Calculated properties

compound & space group & case & theory & remark & result & lab value \\
\hline
In$_2$Ga$_2$P$_3$As & Cm, monoclinic & - & PET-OMat-S (machine-learned potential) & - & ΔE$_f$ -0.3 eV atom⁻¹ & - \\
RbNaH$_2$O$_2$ & Pm, monoclinic & - & PBE & doubtful: it includes the strain energy of another functional's geometry & ΔE$_f$ -1.3 eV atom⁻¹ & - \\
Ta$_2$NbWSe$_8$ & P2/m, monoclinic & - & PET-MAD-S 1.6 (machine-learned potential) & - & shear modulus (VRH average) 56.42 GPa; VRH Young's modulus 125.6 GPa; Poisson's ratio ν$_H$ in the Hill approximation 0.113; longitudinal wave velocity of the polycrystalline aggregate 4.037 km s⁻¹; transverse wave speed c$_T$ in a polycrystalline solid 2.666 km s⁻¹; θ$_D$^el 309.4 K & - \\
SnSb2Te4 & - & sheet, +3% biaxial strain in its plane & LDA & - & electron affinity 4.9 eV & - \\
InAlO3 & R3 & - & PBEsol & - & unit-cell edge length a 5.254 Å; c 13.63 Å; calculated density 5.803 g/cm^3; mean distance to the closest neighbouring atom 1.956 Å & - \\
CeOS & F$\bar{4}$3m, cubic & - & LDA & - & unit-cell edge length a 5.973 Å; calculated density 5.866 g/cm^3; mean distance to the closest neighbouring atom 2.586 Å & - \\
Ho$_2$FeSi$_2$ & C2/m, monoclinic & - & PBE & - & unit-cell edge length a 10.44 Å; unit-cell parameter b 4.124 Å; c 9.915 Å; lattice angle β of the conventional cell 119.3 deg & - \\
Pb$_3$Si$_5$ & Amm2, orthorhombic & - & PET-MAD-S 1.6 (machine-learned potential) & - & atomic volume 27 Å3/atom & - \\
MgZnO$_2$ & P3m1, trigonal & - & PBEsol & - & static dielectric constant κ 8 & - \\
tin carbide & R$\bar{3}$m, rhombohedral & - & LDA & - & electronic density of states near the Fermi level (within about 0.2 eV) 0.134 states/eV per atom & - \\
GaAlO$_3$ & R3c, rhombohedral & - & PBEsol & - & computed smallest valence-to-conduction band gap at the same k-point 3.973 eV & GaAlO3 (alloy, R-3c): band gap 6.45 eV (film, XPS energy-loss onset) \\
simple cubic Bi & Pm-3m & - & PBE & - & electronic density of states near the Fermi level (within about 0.2 eV) 0.565 states/eV per atom; ⟨v$_F$⟩ 16.41 10⁵ m/s & - \\
Ge$_3$Sn$_3$N$_8$ & P$\bar{6}$, hexagonal & - & PBE & - & calculated density 5.530 g/cm^3; mean distance to the closest neighbouring atom 1.915 Å; unit-cell edge length a 8.515 Å; c 3.280 Å; mean bond length between the Sn site and its 4 nearest neighbours 2.044 Å & - \\
Hf3Se5Te & - & sheet, +1.2% biaxial strain in its plane & PW91 & - & computed smallest valence-to-conduction band gap at the same k-point 0.552 eV & - \\
Li2MnCoP2 & P-4m2 & - & PBE & - & unit-cell edge length a 3.704 Å; c 5.888 Å; calculated density 3.899 g/cm^3; mean distance to the closest neighbouring atom 2.354 Å; shortest bond length from Li to its first coordination sphere 2.613 Å; maximum first-shell Li–neighbour separation r$_{max}$ 2.757 Å & - \\
VPdGa & Amm2, orthorhombic & - & PBE & - & ΔE$_f$ -0.3 eV atom⁻¹ & - \\